## Zn₂Hg₂SSe₃ [P3m1]
MACE-MPA-0 (machine-learned potential) results
remark: without LO-TO splitting
maximum zone-center phonon frequency (no LO-TO splitting): 284 1/cm

## AlB₅P₅As [Pm], under uniaxial strain of +1% in the [010] direction
PET-OMat-S (machine-learned potential) results
remark: without LO-TO splitting
maximum zone-center phonon frequency (no LO-TO splitting): 744 1/cm

## La₂Co₂O₃S₂ [I4/mmm]
PET-OMat-S (machine-learned potential) results
remark: not the ground state; without LO-TO splitting
maximum zone-center phonon frequency (no LO-TO splitting): 454 1/cm

## Ti₃ZnC [P6₃/mmc]
r²SCAN results
DOS within ~0.2 eV of EF: 0.764 states/eV per atom

## NiAg2In [I4/mmm]
r²SCAN results
lowest ω_opt(Γ) (< 0 if imaginary): 85.00 1/cm

## Mg₅In [P6̄2m]
LDA results
ΔEf: -0.1 eV per atom

## Au₂Ag₃ [Immm]
SevenNet-l3i5 (machine-learned potential) results
Hill shear modulus: 20.25 GPa
E_VRH: 57.20 GPa
Poisson's ratio from the Hill-averaged bulk and shear moduli: 0.413
speed of sound (longitudinal, polycrystalline): 3.214 km/s
isotropic aggregate VS: 1.240 km/s
elastic-constant Debye temperature TD: 159.4 K

## SnCd₃Se₂Te₂ [R3m], fixed SnGe₃Se₂Te₂ cell
N12 results
DOS within ~0.2 eV of EF: 0.200 states/eV per atom

## TaTiPd₄Zn₂ [Cmmm]
r²SCAN results
Ta–neighbour distance averaged over the 12 closest atoms: 2.758 angstrom

## CsRb₂KS₂ [P4̄m2], under uniaxial strain of +2.4% in the [100] direction
HSE06 results
theoretical band-gap energy: 2.8 eV

## LaFeSi₃ [I4mm]
GGA-PBEsol results
second-order elastic constant C33: 218.8 GPa
second-order elastic constant C44: 75.35 GPa
Poisson's ratio from the Hill-averaged bulk and shear moduli: 0.245
speed of sound (longitudinal, polycrystalline): 6.318 km/s
isotropic aggregate VS: 3.669 km/s
elastic-constant Debye temperature TD: 475.6 K

## NaCl-type HfC, uniaxial ε_[110] = +1.5%, ε⊥ = 0
HSE06 results
DOS within ~0.2 eV of EF: 0.098 states/eV per atom
E_strain: 4.205 meV/atom
uniaxial tensile stress (negative in compression): 7.216 GPa

## GaAlB₂P₄ [Amm2], biaxially strained by -2% in the (001) plane
HSE06 results
distance from P to its farthest first-shell neighbor: 2.298 angstrom
lattice strain Δd/d0 of the (001) planes: 1.172 %

## Ca₂Pd₃Au [R3̄m]
PET-OMat-S (machine-learned potential) results
lowest ω_opt(Γ) (< 0 if imaginary): 56.33 1/cm

## Fe₂Co [I4/mmm], at a pressure of 4 GPa
LDA results
DOS within ~0.2 eV of EF: 0.673 states/eV per atom
mean magnitude of the group velocity on the Fermi surface: 3.938 10⁵ m/s
spin polarisation near the Fermi level: -42.66 %
highest spin moment of any atom: 2.564 μ_B

## Ir4SbAs3Se4 [R3]
GGA-PBEsol results
electron effective mass: 0.65 m_e

## ZrTiAs [I4/mmm], at a pressure of 15 GPa
r²SCAN results
lattice parameter a: 3.666 angstrom
lattice parameter c: 14.48 angstrom
D_calc: 7.303 g/cm^3
average nearest-neighbor distance: 2.636 angstrom
minimum first-shell coordination distance d_min of As: 2.622 angstrom
distance from As to its farthest first-shell neighbor: 2.764 angstrom
experimental value: ZrTiAs (La2Sb type, I4/mmm) at ambient pressure: a = 3.793, c = 14.802 Å

## SnSe [I4/m]
CHGNet 0.3.0 (machine-learned potential) results
remark: doubtful: it relaxed to a cell whose proportions differ from the given one's by over 8%
atomic volume: 34 Å³ per atom
experimental value: SnSe (Fm-3m): volume = 27.27 Å³/atom (diffraction)

## ZrSn₂S₄Se₂ [P3m1], under uniaxial strain of -3% in the [112̄0] direction
LDA results
theoretical direct gap Eg,dir: 0.833 eV

## Sc2S2Te [Immm]
r²SCAN results
lattice parameter a: 3.917 angstrom
cell length b: 5.100 angstrom
lattice parameter c: 12.64 angstrom
D_calc: 3.704 g/cm^3
average nearest-neighbor distance: 2.640 angstrom
minimum first-shell coordination distance d_min of S: 2.573 angstrom

## Mg₇ZnSn₄ [P4̄3m], fixed Mg₇ZnGe₄ cell
SevenNet-0 (machine-learned potential) results
lowest ω_opt(Γ) (< 0 if imaginary): 51.11 1/cm

## Ni₂Co₃Pd [P6̄m2], biaxially strained by -0.5% in the (112̄0) plane
HISS results
remark: doubtful: the run may have ended in a false, metastable or unconverged electronic or spin state
net magnetic moment μ: 1.3 μB per atom

## Zr2PdSb3 [P-4m2]
SCAN results
atomic volume: 22 Å³ per atom

## Sc₂InAlN₄ [C2/m], uniaxial ε_[100] = -2.4%, ε⊥ = 0
PET-MAD-S 1.6 (machine-learned potential) results
remark: without LO-TO splitting
maximum zone-center phonon frequency (no LO-TO splitting): 703 1/cm

## InGaPSb [R3m]
r2SCAN+SOC results
remark: doubtful: it includes the strain energy of another functional's geometry
ΔEf: -0.2 eV per atom

## Li₂InGaO₄ [I4̄]
GGA-PBEsol results
lowest ω_opt(Γ) (< 0 if imaginary): 152.3 1/cm
average high-frequency dielectric constant: 3.733
static refractive index n(0) averaged over directions: 1.932
birefringence (ne − no): 0.055

## GaAl₄N₂As₃ [R3m], biaxially strained by +1.5% in the (0001) plane
r2SCAN+SOC results
theoretical band-gap energy: 0.0 eV

## In₃Ga₃Sb₅As [P3m1]
GGA-PBEsol results
lowest ω_opt(Γ) (< 0 if imaginary): 24.43 1/cm
lattice thermal conductivity (κxx + κyy + κzz)/3 at room temperature: 9.295 W/mK
lattice contribution to the thermal conductivity normal to the c axis at room temperature: 10.36 W/mK
direction-averaged lattice contribution to the thermal conductivity at room temperature with every element isotopically pure: 9.371 W/mK

## KTaO3 [Pm-3m], +2% uniaxial strain along [111], other dimensions held
LDA results
theoretical band-gap energy: 2.1 eV
experimental value: KTaO3 (Pm-3m): band gap = 3.5 eV (n-type)

## Sr2ZnTe2F2 [P-4m2]
DD-RSH-CAM results
theoretical direct gap Eg,dir: 3.298 eV

## NiCuTe [F-43m]
r²SCAN results
electron-phonon coupling constant λ: 0.463
electron mean free path at room temperature: 5.958 nm

## ScCoNiB₂ [I4̄m2]
r2SCAN+rVV10 results
c-axis resistivity–mean free path product: 6.820 10⁻¹⁶ Ω m²